Calculated properties

F8 H16 In5 O16 Tl3 [P-1] by HSE06+D3 → volume per atom 10.6 Å^3/atom
Re2 Rh3 W1 [P2/c] by r²SCAN → volume per atom 14.2 Å^3/atom
Ba7 O24 Ta8 [Pm-3m], metal: Ba by r²SCAN → reduction potential vs. Ba 0.75 V, specific capacity for the first step of reduction by barium 37 mAh/g, oxidative decomposition voltage relative to barium metal 1.11 V, Ba capacity of the first oxidation step 42 mAh/g
O6 Re1 Ta1 [R3], (10-11) slab by r²SCAN → surface formation energy 0.92 J m-2
Cu1 Mn1 S2 [I-42d] by the study of a magnetic slab (r²SCAN) → m$_{surf}$ − m$_{bulk}$ for the most magnetic element -0.21 Bohr magnetons
Ag2 Mg1 Pb1 S4 [I-4], (213) slab by r²SCAN (remark: may be polar) → surface formation energy 0.42 J m-2
N3 V2 Zr1 [Immm] by r²SCAN → formation energy -1.47 eV/atom
alpha-Fe2O3 [R-3c] by a learned potential, on slabs that it relaxed and DFT didn't → area-weighted surface energy of the Wulff shape (MLIP-relaxed slabs, no DFT relaxation) 1.64 J m-2, area fraction of the dominant facet family in the Wulff shape (MLIP-relaxed slabs, no DFT relaxation) 34 %, equilibrium morphology flatness from MLFF-optimised slabs without DFT re-optimisation 1, equilibrium morphology elongation (slabs optimised with an ML potential, not with DFT) 1, ECS sphericity from MLFF-relaxed slabs without DFT relaxation 0.96
Li18ScHf3Zr5N17 [P1], neutral N vacancy, N-rich by r²SCAN → energy of formation 4.39 eV
Al7 O48 Ta16 Ti1 [Fmmm] by r²SCAN → volumetric mass density 8.32 g/cm^3, E$_{coh}$ per atom 7.13 eV/atom, electronic density of states at the Fermi level N(E$_F$) 0.067 per eV per atom
zinc pyroarsenate [C2/c] by r²SCAN → formation energy -1.48 eV/atom
Ba12 O20 Ra1 [I4/mmm], (001) slab by HSE06, as a correction to r²SCAN → ionization potential from the HSE06 hybrid functional 3.14 eV, HSE06 electron affinity 0.21 eV
Al1 Ga1 Mo1 [Cmcm] by r²SCAN+rVV10 → elastic shear modulus 111 GPa, Young's modulus 272 GPa
GaTe [R3m] by HSE06+D3 → calculated min. direct gap 1.33 eV, volumetric mass density 5.71 g/cm^3 [lab value: GaTe (P63/mmc): smallest direct gap = 1.45 eV (film, optical transmission); GaTe (monoclinic, C2/m): density = 5.44 g/cm³]
Cu3 Ga2 Ge5 Ni8 Zn1 [Amm2], slab: large by r²SCAN → ΔE_H* (r2SCAN) -0.51 eV
As1 Cd1 Cs1 [P-6m2] by HSE → calculated E$_g$ 0.50 eV